{"compound": "hafnon (hafnium silicate)", "method": "r²SCAN+rVV10", "calculated density [g/cm³]": 6.99, "decomposition energy (negative if stable) [meV atom⁻¹]": -50, "cohesive energy of the solid [eV atom⁻¹]": 7.33, "experiment": "density 7 g/cm³ (hafnon, zircon type)"}
{"compound": "cubic CsHgCl₃", "space_group": "Pm3̄m, no. 221", "method": "HSE06 hybrid DFT", "computed E_g^dir [eV]": 1.92, "computed energy gap including spin-orbit interaction [eV]": 0.46}
{"compound": "Y₂WRuB₄", "space_group": "Pmn2₁, no. 31", "method": "r2SCAN meta-GGA", "calculated density [g/cm³]": 8.21, "decomposition energy (negative if stable) [meV atom⁻¹]": 55, "cohesive energy of the solid [eV atom⁻¹]": 6.44, "Fermi-level density of states [per eV per atom]": 0.20}
{"compound": "AgPo₂", "space_group": "Pa3̄, no. 205", "method": "r2SCAN meta-GGA", "cell volume per atom [Å3/atom]": 31.1}
{"compound": "La₂SF₄", "space_group": "R3̄m, no. 166", "method": "r2SCAN meta-GGA", "computed VBM–CBM gap [eV]": 3.90}
{"compound": "Hg2Zn3(CN)4Cl2", "space_group": "C222", "method": "r²SCAN+rVV10", "E_form [eV atom⁻¹]": -0.03}
{"compound": "Bi₂Te", "space_group": "P3̄m1, no. 164", "method": "r²SCAN+rVV10", "total magnetic moment per atom [μ_B/atom]": 0.00}
{"compound": "CuZn(CN)₃", "space_group": "Ima2, no. 46", "method": "PBE0", "bandgap calculated with the PBE0 hybrid functional [eV]": 5.87}
{"compound": "HoPd₅Ge₃", "space_group": "Amm2, no. 38", "method": "PBEsol, quasi-harmonic to first order", "mean linear thermal expansivity at 300 K calculated with the PBEsol functional [×10⁻⁶ K⁻¹]": 14.1, "average α_L (PBEsol, 300–1000 K) [×10⁻⁶ K⁻¹]": 14.5, "PBEsol Grüneisen parameter γ at 300 K": 2.52, "isochoric thermal pressure coefficient at 300 K calculated with the PBEsol functional [MPa/K]": 6.32}
{"compound": "TiP-type hafnium phosphide", "method": "r2SCAN meta-GGA", "minimum over directions of the r2SCAN phonon-limited resistivity ρ at 300 K [uOhm cm]": 24.20}
{"compound": "ScTeCl", "space_group": "Cmcm, no. 63", "method": "r²SCAN, of the electrons alone, at long wavelengths", "birefringence": 1.003, "n": 2.688}
{"compound": "CdZnSi₂Sb₄", "space_group": "I4̄, no. 82", "method": "r²SCAN+rVV10", "total magnetic moment per atom [μ_B/atom]": 0.00}
{"compound": "NaLaO2", "space_group": "P4/nmm", "method": "r2SCAN meta-GGA", "high-frequency dielectric constant": 3.08, "lowest zone-center optical phonon frequency [cm-1]": 63, "wavenumber of the highest vibrational mode at the Brillouin zone center with TO–LO splitting [cm-1]": 601, "total bandwidth of hyperbolic dispersion [cm-1]": 225}
{"compound": "NaMg₂Pd₂Pt", "space_group": "P4/mmm, no. 123", "system": "wavelength: 633, thickness: 10", "method": "r2SCAN meta-GGA", "CIELAB b*": 3, "metric chroma (C*)": 3, "fraction of incident solar radiation absorbed by a flat surface [%]": 32, "T_vis (daylight, 10 nm thick film) [%]": 32, "energy width of the hyperbolic regime [eV]": 0.00, "reflectance difference between polarizations at 633 nm [points]": 7}
{"compound": "NaLa₃SnSe₃", "space_group": "Pm3̄m, no. 221", "method": "r²SCAN+rVV10", "calculated density [g/cm³]": 5.47, "decomposition energy (negative if stable) [meV atom⁻¹]": 17, "cohesive energy of the solid [eV atom⁻¹]": 4.97, "Fermi-level density of states [per eV per atom]": 0.05}
{"compound": "AlSn₂TaO₆", "space_group": "P3̄1c, no. 163", "method": "a calculation of effective masses (r²SCAN on HSE06's structure, without spin-orbit coupling)", "average hole effective mass (r2SCAN) [m₀]": 0.65, "electron density-of-states effective mass [m₀]": 2.82, "m*_e along the lightest axis [m₀]": 1.17, "m*_e along the heaviest axis [m₀]": 1.18, "vertical energy gap from the conduction band edge to the next band up [eV]": 0.24, "m*_DOS,h [m₀]": 0.67}
{"compound": "GaAl₂AsSe₃", "space_group": "Cm, no. 8", "method": "r²SCAN+rVV10", "cell volume per atom [Å3/atom]": 24.2}
{"compound": "Rb(AsF₃)(BF₄)", "space_group": "P2₁3, no. 198", "system": "gap: G0W0", "method": "the Bethe-Salpeter equation (on r²SCAN's bands)", "E_b^BSE (lowest singlet exciton) [eV]": 3.129, "energy of the first bright exciton relative to the lowest singlet exciton [meV]": 11, "energy difference ΔE between the first non-dark singlet state and the lowest singlet state [meV]": 11, "total oscillator strength density of the lowest-lying bright exciton [per nm³]": 2.54, "oscillator strength of the first bright exciton along its strongest polarization direction [per nm³]": 2.5, "exciton singlet–triplet splitting [meV]": 2028.8}
{"compound": "tungsten trioxide", "space_group": "Cc, no. 9", "method": "r2SCAN meta-GGA", "E_form [eV atom⁻¹]": -2.29, "experiment": "WO3 (P21/c): formation enthalpy -842.9 kJ/mol, or -2.184 eV/atom"}
{"compound": "Nb₄CuGeH₂", "space_group": "I422, no. 97", "method": "DFT (PBEsol)", "total magnetic moment per atom [μ_B/atom]": 0.00}
{"compound": "BeScON", "space_group": "P3m1", "system": "temperature: 300", "method": "Boltzmann equation in r²SCAN", "Tr(κ_L)/3 (r2SCAN, T = 300 K) [W/(m·K)]": 6.3, "worst-direction phonon thermal conductivity k_ph at 300 K (Boltzmann transport, r2SCAN) [W/(m·K)]": 5.22, "lattice thermal conductivity anisotropy ratio κ_max/κ_min at 300 K (BTE, r2SCAN)": 1.64, "mean relative phonon linewidth at 300 K (BTE, r2SCAN) [%]": 6.0, "fraction of the phonon thermal conductivity carried by interband tunneling at 300 K (r2SCAN BTE) [%]": 7}
{"compound": "ZrNiP", "space_group": "P63/mmc", "method": "r2SCAN meta-GGA", "total magnetic moment per atom [μ_B/atom]": 0.00}
{"compound": "LiSrP", "space_group": "P4/nmm, no. 129", "method": "r2SCAN meta-GGA", "calculated density [g/cm³]": 3.19, "cohesive energy of the solid [eV atom⁻¹]": 3.40}
{"compound": "NaCo₂AuO₄", "space_group": "P6̄m2, no. 187", "system": "temperature: 300", "method": "Boltzmann equation in PET-OMat, on a structure that the potential relaxed and DFT didn't", "wave-like tunneling fraction of κ_L at 300 K from the Boltzmann transport equation with a machine learning potential [%]": 0.0, "relative contribution of four-phonon processes to the scattering of heat-carrying modes at 300 K, from the Boltzmann transport equation with a machine-learned potential [%]": 8, "phonon mean free path at 50% cumulative lattice thermal conductivity at 300 K (BTE, machine-learning potential) [nm]": 31.6}